When CoPt2NiSi4 (Pm) (+2% uniaxial strain along [001]) is calculated with DFT-PBEsol, the mean atomic volume is 13.3 Å3/atom. When delta-Ni5Ga3 (+1% uniaxial strain along [001]) is calculated with DFT-PBEsol, the mean atomic volume is 11.5 Å3/atom. In the lab, unstrained Ni5Ga3 (Cmmm) shows a volume of 11.92 Å³/atom (diffraction). When NaCl-type gallium nitride is calculated with DFT-PBEsol, the Voigt–Reuss–Hill shear modulus is 153.5 GPa, the E_VRH is 377.2 GPa, the elastic stiffness constant C11 is 354.9 GPa, the elastic stiffness constant C12 is 170.0 GPa and the elastic stiffness constant C44 is 215.6 GPa. Measurements on GaN (P63mc) find a shear modulus of 120 GPa (isotropic average) and a Young's modulus of 290 GPa. We ran DFT-PBE on TlBiTe2 (thallium bismuth telluride) (R-3m) and found that its Voigt–Reuss–Hill shear modulus is 17.18 GPa, its E_VRH is 42.88 GPa, its elastic stiffness constant C11 is 56.81 GPa, its elastic stiffness constant C12 is 14.35 GPa and its elastic stiffness constant C13 is 19.89 GPa.